DFT results

Calculations on AuNb in P4/mmm ((001)-plane biaxial strain: +2%) with PBEsol yield a volume of 17 Å³/atom.

Calculations on BaPdPO6 in P312 with HSE06 yield a volume of 13 Å³/atom.

With PET-MAD-S 1.6+D3(BJ) (machine-learned potential), we obtain for AgCsSe in Cmcm a volume of 39 Å³/atom.

With PBEsol, we obtain for CrTi4N4 in I4/m a volume of 10 Å³/atom.

Calculations on Au3Cu2La2 in C2/m with PBEsol yield a volume of 20 Å³/atom.

With r2SCAN, we obtain for TaNbRu2Cu4 in Pmm2 a volume of 14 Å³/atom.

With PBEsol, we obtain for Bi4Ba5 in Cmce a volume of 41 Å³/atom.

With r2SCAN, we obtain for Ga2Ba3Ge2 in Immm a volume of 31 Å³/atom.

Calculations on YTaGe in I4/mmm with r2SCAN yield a volume of 21 Å³/atom.

With PET-MAD-S 1.6 (machine-learned potential), we obtain for MoNbO5 in Pmma a volume of 12 Å³/atom.

With PET-OMAD-S (machine-learned potential), we obtain for La4AgAuGe4 in Cm a volume of 24 Å³/atom.

With r2SCAN, we obtain for CaSr2NAs in Imma a volume of 25 Å³/atom.

With r2SCAN, we obtain for Cd4N2Se in Cmcm a volume of 17 Å³/atom.

When unstrained TiSi2 (Fddd) is measured, the volume is 14.14 Å³/atom (diffraction). Calculations on C40 TiSi2 in P6222 (+0.5% axial strain in the [1-100] direction) with HSE06 yield a volume of 14 Å³/atom.

With r2SCAN, we obtain for Zr2Y2S7 in Fd-3m a volume of 24 Å³/atom.

With r2SCAN, we obtain for BaFeNiP2 in F222 a volume of 19 Å³/atom.

With MACE-MPA-0 (machine-learned potential), we obtain for SnAlTi6C2 in Fm-3m a volume of 15 Å³/atom.

Calculations on Sn2InNi4Sb in I4/mmm with LDA yield a volume of 17 Å³/atom.

Calculations on ZrInN2 in R-3m with r2SCAN yield a volume of 13 Å³/atom.

With r2SCAN, we obtain for V2TaHfO6 in R3 (pressure: 10 GPa) a volume of 11 Å³/atom.

Calculations on La2PAs in Fd-3m with PET-OMat-S (machine-learned potential) yield a volume of 29 Å³/atom.

Experiment gives AgSbS2 (C2/c) at ambient pressure a volume of 23.17 Å³/atom (diffraction). Calculations on AgSbS2 in Pnma (pressure: 3 GPa) with PBEsol yield a volume of 21 Å³/atom.

Calculations on Pd3IrTe6 in Cm with MACE-MPA-0 (machine-learned potential) yield a volume of 25 Å³/atom.

With PET-OMat-S (machine-learned potential), we obtain for ReNb8 in I4/mmm (pressure: 12 GPa) a volume of 17 Å³/atom.

Calculations on GaHf4O8 in F-43m with HSE06 yield a volume of 15 Å³/atom.

Calculations on L12 Ru3Nb (-2.4% axial strain in the [110] direction) with PBEsol yield a volume of 14 Å³/atom.

Calculations on Ga2Hf6Si in P4/mmm with r2SCAN yield a volume of 21 Å³/atom.

With r2SCAN, we obtain for CdAlZr4C2 in P-6m2 a volume of 18 Å³/atom.

With PET-OMAD-S (machine-learned potential), we obtain for AlZn2 in C2/c a volume of 15 Å³/atom.

Calculations on Ti2Cu3Ag3 in Pmm2 (-1.2% biaxial strain in the (001) plane) with PBEsol yield a volume of 14 Å³/atom.

With r2SCAN, we obtain for Sc5LuSe4O4 in P-1 a volume of 17 Å³/atom.

With r2SCAN, we obtain for InLuSe2 in R-3m a volume of 28 Å³/atom.